DFT results

WC run on cubic rhenium trioxide (Pm-3m, No. 221), +1.5% biaxial strain in the (110) plane finished: calculated band-gap energy = 0.00 eV [observed: unstrained ReO3 (Pm-3m): band gap 0 eV (a metal, no gap)]
r2SCAN run on Zn3Cs2N2Te (P6/mmm, No. 191) finished: calculated band-gap energy = 0.70 eV
PBE run on Ag2CeAs2 (P-3m1), -1% biaxial strain in the (10-10) plane finished: calculated band-gap energy = 0.39 eV
GW (G₀W₀@LDA) run on cubic barium zirconate finished: calculated band-gap energy = 4.84 eV [observed: band gap 5.1 eV (powder, UV-vis diffuse reflectance)]
r2SCAN run on NiC3Sb4 (I-42m, No. 121), at 4 GPa finished: calculated band-gap energy = 0.00 eV
PBEsol+U run on TiZrSe4 (P-4m2, No. 115) (remark: doubtful: so small a gap may close between the k-points) finished: calculated band-gap energy = 0.07 eV
PBEsol run on carbon, 2D form, +0.8% biaxial strain in its plane finished: calculated band-gap energy = 0.00 eV
PBE run on SiO2 (C2), +2.4% shear strain between [100] and [010] finished: calculated band-gap energy = 5.70 eV [observed: unstrained SiO2 (phase not stated): band gap 9.0 eV (indirect)]
PBEsol run on CdBe3S3Se (R3m, No. 160), on the lattice of Be3ZnS3Se finished: calculated band-gap energy = 0.68 eV
PBE+D4 run on GaTlSeTe (P3m1, No. 156), -3.6% biaxial strain in the (0001) plane, other dimensions held finished: calculated band-gap energy = 0.00 eV
HSE06@PBE run on magnesium phosphide (Ia-3, No. 206) finished: calculated band-gap energy = 2.29 eV [observed: band gap 1.6 eV (approximate value)]
PBE run on Ga2PAs (Pmn21, No. 31) finished: calculated band-gap energy = 1.17 eV [observed: Ga2PAs (alloy, F-43m): band gap 2.0 eV (300 K)]